Tersoff (force field) gives SiGe in P-6m2 (+1% uniaxial strain along [11-20]) a volume per atom of 21.4 Å^3/atom.
PBE predicts that ZrTi3O8 in C222 has a volume per atom of 12.4 Å^3/atom.
r²SCAN predicts that phenacite-type germanium nitride (uniaxial strain ε = +1.6% along [0001]) has a volume per atom of 12.4 Å^3/atom.
PBE gives Ag3Co3Sn2 in R3m (spins alternating (10-10) planes) a volume per atom of 15.9 Å^3/atom.
PET-OMat-S (machine-learned potential) predicts that SiIn in I-4m2 (at 0.5 GPa) has a volume per atom of 21.4 Å^3/atom.
PBEsol gives SrTi2SnO6 in P4/mmm a volume per atom of 11.8 Å^3/atom.
Tersoff (force field) predicts that 27R-silicon carbide (uniaxial strain ε = +3.6% along [1-100]) has a volume per atom of 10.4 Å^3/atom. When unstrained SiC (27-layer polytype, R3m) is measured, the volume is 10.34 Å³/atom (diffraction).
r²SCAN gives Hf2TiGeO8 in Cm (under biaxial strain of -0.5% in the (001) plane) a volume per atom of 12.9 Å^3/atom.
MACE-MPA-0 (machine-learned potential) gives MnCo7 in Pmm2 a volume per atom of 10.9 Å^3/atom.
r²SCAN predicts that InSbSe4 in Cmmm has a volume per atom of 28.0 Å^3/atom.
r2SCAN+rVV10 gives B1 cesium fluoride (under 1 GPa) a volume per atom of 25.6 Å^3/atom. Experiment gives CsF (Fm-3m) at ambient pressure a volume of 27.11 Å³/atom (diffraction).
PBE+U gives La4Cr2Os4O19 in I222 a volume per atom of 12.9 Å^3/atom.
r2SCAN+D3(BJ) predicts that SnMgO2 in P4mm (under 6 GPa) has a volume per atom of 14.6 Å^3/atom.
r²SCAN predicts that Li2N2S3O3 in C2 (-1% uniaxial strain along [100]) has a volume per atom of 14.4 Å^3/atom.
r²SCAN predicts that LaNi2GaSi in I4mm has a volume per atom of 17.0 Å^3/atom.
PBE gives Pr3Fe6Zn2 in Im-3m a volume per atom of 17.5 Å^3/atom.
PBE predicts that WMoO6 in P4/mmm has a volume per atom of 14.0 Å^3/atom.
MACE-MPA-0 (machine-learned potential) predicts that Y2ScAlO6 in P4/mmm has a volume per atom of 11.6 Å^3/atom.
PBEsol predicts that dihafnium nitride (Hf2N) in P4_2/mnm (under biaxial strain of +3.6% in the (001) plane) has a volume per atom of 15.8 Å^3/atom.
PBEsol predicts that Sn3C2Ge in I-4m2 (uniaxial strain ε = -2% along [110]) has a volume per atom of 19.4 Å^3/atom.
SevenNet-0 (machine-learned potential) predicts that NbSi5C6 in P3m1 has a volume per atom of 11.1 Å^3/atom.
PBE gives SrHg in Pm-3m a volume per atom of 32.3 Å^3/atom. Experiment gives it a volume of 30.16 Å³/atom (diffraction).
r²SCAN gives inverse Heusler Mn2RuSi in F-43m (remark: doubtful) a volume per atom of 13.3 Å^3/atom.
RPBE predicts that Na2TaNbO6 in R3 has a volume per atom of 12.7 Å^3/atom.
PBE gives Y2CuO4 in I4/mmm a volume per atom of 12.6 Å^3/atom.
rev-vdW-DF2 predicts that GeSiC2 in P-6m2 (under 4 GPa) has a volume per atom of 13.6 Å^3/atom.
PBE predicts that TaNbN2 in C2/m (-0.8% uniaxial strain along [100]) has a volume per atom of 10.8 Å^3/atom.
PBE gives VMnB4 in Pmmm (under biaxial strain of +2.4% in the (100) plane) a volume per atom of 8.1 Å^3/atom.
SCAN predicts that bct Sn in I4/mmm has a volume per atom of 26.8 Å^3/atom. When Sn (I4/mmm) is measured, the volume is 29.51 Å³/atom (diffraction).
r²SCAN gives YSc5N6 in Pmmm (under biaxial strain of -0.8% in the (001) plane) a volume per atom of 11.9 Å^3/atom.
PBEsol gives GePbCSn in P3m1 a volume per atom of 22.0 Å^3/atom.
PBEsol gives Mg3Au in P63/mmc (+0.8% biaxial strain in the (0001) plane) a volume per atom of 20.1 Å^3/atom. As measured, unstrained Mg3Au (P63/mmc) has a volume of 19.72 Å³/atom (diffraction).